Simulation summary

CrCuTe4 in P2/m, +3% biaxial strain in the (100) plane
functional: PBEsol+SOC
calculated energy gap: 0.0 eV

Fe2NiRu5 in I4/mmm
functional: PET-OMat-S (machine-learned potential)
C44: 178.3 GPa
Poisson's ratio νH in the Hill approximation: 0.207
longitudinal wave velocity of the polycrystalline aggregate: 5.762 km/s
polycrystalline transverse sound velocity: 3.504 km/s
elastic Debye temperature θD: 494.5 K

L12 Ni3Fe in Pm-3m, -2% uniaxial strain along [110]
functional: r2SCAN
volume per atom: 11 Å^3/atom
measured: unstrained Ni3Fe (Pm-3m): volume = 11.14 Å³/atom (diffraction)

Ba2ScO3 in Immm
functional: r2SCAN
maximum first-shell Ba–neighbour separation r_max: 2.843 Å

LaNi3Si in P4mm
functional: MACE-MPA-0 (machine-learned potential)
volume per atom: 16 Å^3/atom

ScTaO4 in I4_1md, on the lattice of IrTaO4
functional: GW (G₀W₀@HSE06)
calculated minimum direct energy gap: 5.663 eV

Zr3Se4Te2 in P-3m1
functional: HSE06+D3(BJ)
calculated energy gap: 0.0 eV

CsAuTe2Se in C2/c
functional: r2SCAN
remark: doubtful
mean high-frequency relative permittivity: 8.248
n∞ (orientational average): 2.872

TiS in I41md
functional: PBEsol
calculated energy gap: 0.0 eV

SnTiO3 in P2_1/m, +1.2% biaxial strain in the (010) plane
functional: r2SCAN+rVV10
cell length a: 6.225 Å
cell parameter along the b axis: 3.638 Å
c: 6.781 Å
mass density: 4.983 g/cm³
average nearest-neighbor distance: 1.888 Å
shortest bond length from Sn to its first coordination sphere: 2.103 Å

Cd2Y6Ga3Si in I4mm
functional: r2SCAN
volume per atom: 24 Å^3/atom

Bi2AsP5S12 in Pm
functional: r2SCAN+D3(BJ)
mass density: 3.888 g/cm³
average nearest-neighbor distance: 2.273 Å
cell length a: 11.50 Å
cell parameter along the b axis: 3.551 Å
c: 11.56 Å
conventional unit-cell parameter β: 110.9 degrees

W2TiC2Si in Amm2
functional: r2SCAN
volume per atom: 12 Å^3/atom

Sc3CoAl3Ge2 in P-62m
functional: MACE-MPA-0 (machine-learned potential)
volume per atom: 17 Å^3/atom

NaHF2 in R-3m
functional: r2SCAN+D4
max. Γ phonon freq. (computed cell): 1444 cm-1

RuAlCl6 in R-3m, +2% uniaxial strain along [0001]
functional: optB88-vdW
remark: not the ground state
largest on-site spin moment: 0.764 μB

Rb5AgC2O6F2 in Pm
functional: HSE06
calculated minimum direct energy gap: 3.799 eV

Ga7AlN8 in P3m1
functional: SCAN0
calculated minimum direct energy gap: 4.313 eV

Nb2Cr3Co in R-3m
functional: r2SCAN
volume per atom: 13 Å^3/atom

CaAl2O4 in P2_1/m
functional: LDA
remark: doubtful: it includes the strain energy of another functional's geometry
ΔEf: -3.5 eV/atom
measured: CaAl2O4 (P21/c): formation enthalpy = -2327 kJ/mol, or -3.445 eV/atom (298 K)

clinopyroxene MgGeO3 in C2/c
functional: G0W0+BSE
index of refraction n at a wavelength of 589 nm accounting for electron-hole attraction: 1.756
measured: MgGeO3 (phase not stated): refractive index = 1.755 (at 589 nm, middle principal value)

CsLiHgS2 in I-4m2
functional: LDA
volume per atom: 24 Å^3/atom

ZnBi2F8 in C2/m
functional: r2SCAN
ΔEf: -2.6 eV/atom

TaMoSe2Te2 in P3m1
functional: r2SCAN+rVV10
lowest zone-centre optic mode frequency (negative when imaginary): 19.96 cm-1

Cs2V2TeSSe4 in P1
functional: LDA
ΔEf: -0.8 eV/atom

GaAl3B2As6 in P3m1
functional: PET-OMAD-S (machine-learned potential)
bulk elastic modulus: 80 GPa

Pt2Cu3 in R-3m, -2.4% biaxial strain in the (0001) plane
functional: SevenNet-l3i5 (machine-learned potential)
lowest zone-centre optic mode frequency (negative when imaginary): 42.56 cm-1

HfZrRu2Bi2 in P-4m2
functional: WC
remark: doubtful: it includes the strain energy of another functional's geometry
ΔEf: -0.3 eV/atom

SrCu2Si in P6_3/mmc
functional: HSE06
ΔEf: -0.3 eV/atom

VCo in P2/m
functional: LDA
density of states within about 0.4 eV of the Fermi energy: 1.008 states/eV per atom

Zr3SiSe in Cmcm, +1.6% biaxial strain in the (001) plane
functional: vdW-DF3-opt1
calculated energy gap: 0.0 eV

Co2Al2SnSi in Imma
functional: r2SCAN
ΔEf: -0.2 eV/atom